Simulation summary

formula	symmetry	system	method	remark	average volume per atom [Å^3/atom]	observed
MoCSi	I4mm	(001) plane strained biaxially by +0.8%	GGA-PBEsol	-	11.5	-
Pd2Si	Pnma	-	GGA-PBEsol	-	14.0	Pd2Si (P-62m): volume 13.94 Å³/atom (diffraction)
AlBN2	P3m1	(0001) plane strained biaxially by -1.2%	GGA-PBEsol	-	8.0	-
Mg2HgPAs	P3m1	-	DFT-LDA	-	20.2	-
Mn3AlSi	Pm-3m	external pressure of 10 GPa	GGA-PBE	-	14.8	-
PtS2	P-3m1	(0001) plane strained biaxially by -1%	PBE+D3(BJ)	-	17.2	unstrained PtS2 (P-3m1): volume 18.26 Å³/atom (diffraction)
NiCdO4	Amm2	-	vdW-DF-C09	-	10.4	-
ordered HgS0.5Te0.5	P3m1	-	GGA-PBEsol	doubtful	30.0	-
zinc blende FeN	F-43m	external pressure of 6 GPa	GGA-PBE	doubtful	9.4	FeN (F-43m) at ambient pressure: volume 9.99 Å³/atom (diffraction)
hexagonal BN	-	external pressure of 2 GPa	GFN1-xTB (tight binding)	-	8.3	BN (P63/mmc) at ambient pressure: volume 9.04 Å³/atom (diffraction)
GeO2	C2/c	-	GGA-PBE	-	16.6	GeO2 (P42/mnm): volume 9.23 Å³/atom (diffraction)
TaC	P6_3/mmc	-	PET-OMat-S (machine-learned potential)	-	13.2	TaC (Fm-3m): volume 11.04 Å³/atom (diffraction)
BaSrIn4As4	P-3m1	-	PET-OMat-S (machine-learned potential)	-	30.3	-
In7P3Sb4	Imm2	+1% uniaxial strain along [100]	GGA-PBE	-	32.1	-
tetragonal CeVO4	I4_1/amd	(100) plane strained biaxially by -0.8%	SevenNet-l3i5 (machine-learned potential)	-	14.5	unstrained CeVO4 (I41/amd): volume 14.83 Å³/atom (diffraction)
half-Heusler LiInSn	-	-	PET-MAD-S 1.6 (machine-learned potential)	-	24.9	volume 24.80 Å³/atom (diffraction)